PdTeSe (space group P3m1) by DFT (LDA) (remark: doubtful: it includes the strain energy of another functional's geometry) => E_form -0.37 eV/atom
hexagonal yttrium sesquioxide (space group P-3m1, no. 164) by DFT-PBEsol => average high-frequency dielectric constant 4.503, zero-frequency electronic refractive index (directional average) 2.122, optical anisotropy Δn (ne − no) -0.042; vs experiment: Y2O3 (Ia-3): electronic permittivity 3.7 (square of refractive index), refractive index 1.92 (at 589 nm)
ZrTiBr2, sheet by PBE+D3(BJ) => cell length a 3.341 Å, average nearest-neighbour interatomic distance 2.688 Å, geometric thickness (center to center of the outermost atoms) 6.066 Å
Th2P2SeS (space group P21/m), 2 + 2 superlattice by DFT-r2SCAN (remark: doubtful: the cells may differ in a second way, such as a distortion that only some of them made, so their differences needn't come from the stated change) => DOS within ~0.4 eV of EF 0.220 states/eV per atom
AlAsS2Se2 (space group P-4, no. 81) by DFT (LDA) (remark: doubtful: it includes the strain energy of another functional's geometry) => E_form -0.39 eV/atom
Ti2Zr2SiGe (space group C2/m, no. 12), 2/2 superlattice by PET-OMAD-S (machine-learned potential) => average volume per atom 17.6 Å³ per atom
MnNiSi (space group P63/mmc) by RPBE => magnetization M 0.79 μ_B/atom; vs experiment: MnNiSi (Pnma): saturation moment per atom 0.8733 μB (saturation magnetization)
Al2AsP (space group P3m1), 1 + 1 superlattice by PW91 => hole effective mass mh* harmonically averaged over directions 0.335 m₀